Simulation summary

We ran GGA-PBEsol on half-Heusler ScPdSb (biaxially strained by +2.25% in the (110) plane, cell otherwise fixed) and found that its theoretical band gap is 0.2 eV. When unstrained ScPdSb (F-43m) is measured, the band gap is 0.23 eV. When ordered Ta0.125Nb0.875P in No. 42 is calculated with MACE-MPA-0 (machine-learned potential), the shear modulus (Hill average) is 114.3 GPa, the Young's modulus (Hill average) is 287.3 GPa, the Poisson's ratio (Hill average) is 0.257, the longitudinal speed of sound in a polycrystal is 6.955 km/s, the transverse speed of sound in a polycrystal is 3.976 km/s and the elastic Debye temperature is 527.6 K. We ran GGA-PBE on ordered K0.5Li0.5S in No. 156 and found that its mean electron mass is 0.63 m_e. We ran GGA-PBEsol on Ga2AlAs3 in No. 44 (+3% [010] uniaxial strain) and found that its energy relative to the unstrained cell is 6.397 meV/atom and its uniaxial stress, positive in tension is 2.981 GPa. When α-cristobalite SiO2 in P43212 (+6.75% shear strain between [001] and [100]) is calculated with PET-MAD-S 1.6 (machine-learned potential), the energy relative to the unstrained cell is 14.10 meV/atom and the shear stress is 4.484 GPa. When InPS4 in No. 82 (-1.5% [001] uniaxial strain) is calculated with PET-OMAD-S (machine-learned potential), the volume is 24 Å³/atom. In the lab, unstrained InPS4 (I-4) shows a volume of 23.87 Å³/atom (diffraction). When anti-CdCl2-type caesium oxide (under an applied pressure of 6 GPa) is calculated with r²SCAN, the change in volume is -21.50 %. When CoNiCu in I4mm is calculated with SCAN (remark: doubtful: it includes the strain energy of another functional's geometry), the energy of formation is 0.1 eV/atom. We ran GGA-PBEsol on ordered Cd0.5Hg0.5Te in No. 160 (-1.5% [1-100] uniaxial strain) and found that its energy relative to the unstrained cell is 0.970 meV/atom and its uniaxial stress, positive in tension is -0.578 GPa. We ran GGA-PBE on Ga2Al2GeO8 in No. 8 and found that its shortest distance from Al to its first shell of neighbours is 1.772 Å and its longest distance from Al to its first shell of neighbours is 2.007 Å. We ran MS2 on CsCu3S2 in P-3m1 and found that its energy of formation is -0.5 eV/atom. We ran GGA-PBEsol on BiIn3O6 in No. 146 ((0001) plane strained biaxially by -1%) and found that its hole mass (harmonic mean over directions) is 2.221 m_e, its energy relative to the unstrained cell is 2.465 meV/atom and its mean in-plane stress, positive in tension is -2.767 GPa. We ran PET-MAD-S 1.6 (machine-learned potential) on beta′-AuZn and found that its shear modulus (Hill average) is 19.78 GPa, its Young's modulus (Hill average) is 55.68 GPa, its elastic constant C11 is 105.9 GPa, its elastic constant C12 is 97.73 GPa, its elastic constant C44 is 48.07 GPa and its Poisson's ratio (Hill average) is 0.408. In experiments on it, the C11 is 141.8 GPa (single crystal, ultrasonic pulse echo), the C12 is 133.9 GPa (single crystal, experiment) and the C44 is 66.6 GPa (single crystal, 0 K, resonant ultrasound spectroscopy). We ran GGA-PBEsol on CuSn in P63/mmc (on the lattice of AuSn) and found that its bulk modulus is 25 GPa. When Mo2N (dimolybdenum nitride) in No. 166 is calculated with PBE+D3(BJ), the energy of formation is -0.3 eV/atom. As measured, Mo2N (phase not stated) has a formation enthalpy of -19.5 kcal/mol (298.15 K, combustion calorimetry). When SrPbRu2O6 in No. 121 ((110) plane strained biaxially by -2%) is calculated with WC, the net moment is 0.2 μB/atom.